DFT results

formula, symmetry, case, theory, remark, result, experimental value
NpMn2Si2, P4/mmm, -, DFT (r2SCAN), -, DOS near EF (about ±0.4 eV) 0.785 states/eV per atom; spin polarization near the Fermi level -9.12 %; highest spin magnetic moment among all atomic sites 3.546 μB, -
Mg2ZnBN3, I4/mmm, -, vdW-DF2, -, V/N 11.2 A^3/atom, -
GeH3Cl, Cmc21, at a pressure of 4 GPa, HSE06+BSE, -, binding energy E_bind of the lowest momentum-direct exciton 0.660 eV; lowest optically allowed excitonic transition energy 5.383 eV; real part of the complex refractive index at 589 nm with excitonic effects 2.026, -
ordered CdTe0.75Se0.25, P-43m, -, B3LYP, -, calculated minimum vertical band gap 1.670 eV, -
Mn2O3, R-3, -1% (0001) biaxial strain, DFT-LDA, -, calculated band-gap energy 0.00 eV, "unstrained Mn2O3 (ζ, perovskite, P-1): band gap 0.45 eV (direct)"
Y2ScAlN4, Pmm2, -, DFT (r2SCAN), -, V/N 12.4 A^3/atom, -
RbAgCu2H4, F-43m, -, DFT (PBEsol), -, V/N 12.7 A^3/atom, -
ZnFe2CrO6, R3, -, hybrid DFT (HSE06), -, magnetization M 0.40 μB per atom, -
Mn2Co21B6, Fm-3m, at 1.5 GPa, DFT (PBEsol), -, V/N 9.3 A^3/atom, -
CaYCu2Sn2, P-3m1, -, rev-vdW-DF2, -, ΔHf -0.48 eV/atom, -
Mg2CuScSe4, I-4, at a pressure of 6 GPa, hybrid DFT (HSE06), doubtful, average electron effective mass 0.87 m_e, -
Sr2Cu2Cr2TeS5, Pm, lattice parameters set to Ba2Cu2Cr2TeS5 values, PBEsol+DMFT, -, calculated band-gap energy 0.60 eV, -
CsNa2NbSe4, I-42m, -, PET-MAD-S 1.6+D3(BJ) (machine-learned potential), -, V/N 32.3 A^3/atom, -
Al2TeO6, P-31m, +1.5% (11-20) biaxial strain, PET-OMAD-S (machine-learned potential), -, V/N 9.8 A^3/atom, -
LiCuGeSe3, P1, -, MS2, -, calculated band-gap energy 0.52 eV, -
TiAg2Al, P4/mmm, lattice parameters set to TiCu2Al values, DFT (r2SCAN), -, min. optical phonon freq. at Γ (imag. as negative) 138.8 cm-1, -
ordered Hf0.5Ti0.5Ag5, I4/mmm, uniaxial strain ∥ [001]: -0.5%, DFT (PBEsol), -, DOS near EF (about ±0.4 eV) 0.557 states/eV per atom; energy relative to the unstrained structure 0.075 meV atom⁻¹; stress along the uniaxial loading direction (positive for tension) -0.340 GPa, -
Ce2CoIr3B4C2, C222, -, SevenNet-l3i5 (machine-learned potential), -, V/N 12.4 A^3/atom, -
WTa2Al8, C2/m, uniaxial strain ∥ [001]: -2%, PET-MAD-S 1.6 (machine-learned potential), -, V/N 15.3 A^3/atom, -
Al2NbW5, Cmmm, -, PET-MAD-S 1.6 (machine-learned potential), without LO-TO splitting, highest Γ-point phonon frequency 337 cm-1, -
BaTi2O5, Pnma, -0.75% (100) biaxial strain, B3PW91, -, calculated band-gap energy 4.75 eV, "unstrained BaTi2O5 (C2): band gap 3.4 eV (single crystal, optical absorption edge)"
B4AlP3Sb2, Imm2, -, SG4, -, DOS near EF (about ±0.2 eV) 0.169 states/eV per atom, -
Fe2Ni9Si, P4/mmm, -, mBEEF, -, calculated band-gap energy 0.00 eV, -
MgHgS2, Cm, -2% biaxial strain in the (001) plane, PET-OMat-S (machine-learned potential), -, V/N 24.5 A^3/atom, -
Cu3AuLi6, C2, -, DFT (PBEsol), -, ΔHf -0.11 eV/atom, -
Pd5PtC2, C2, -, hybrid DFT (HSE06), -, DOS near EF (about ±0.2 eV) 0.293 states/eV per atom, -
Hf2InC MAX phase, -, uniaxial strain ∥ [1-100]: -1%, MACE-MPA-0 (machine-learned potential), -, V/N 17.6 A^3/atom, -
Fe3Ir4Si, I4/mmm, -, PBEsol+DMFT, -, long-time d-shell moment in the paramagnet (maximum over sites) 2.452 μB; largest instantaneous d-shell magnetic moment 2.739 μB, -
PbB2O4, Cccm, -, r2SCAN-L, -, average electron effective mass 1.04 m_e, -
ordered Cs0.75Na0.25Te, Immm, -, B1WC, -, calculated minimum vertical band gap 1.665 eV, -
Ni6FeIr, P-3m1, -, DFT (r2SCAN), -, ΔHf -0.04 eV/atom, -
TiSn2S4Se2, Cm, lattice parameters set to ZrSn2S4Se2 values, optB88-vdW, -, calculated minimum vertical band gap 0.606 eV, -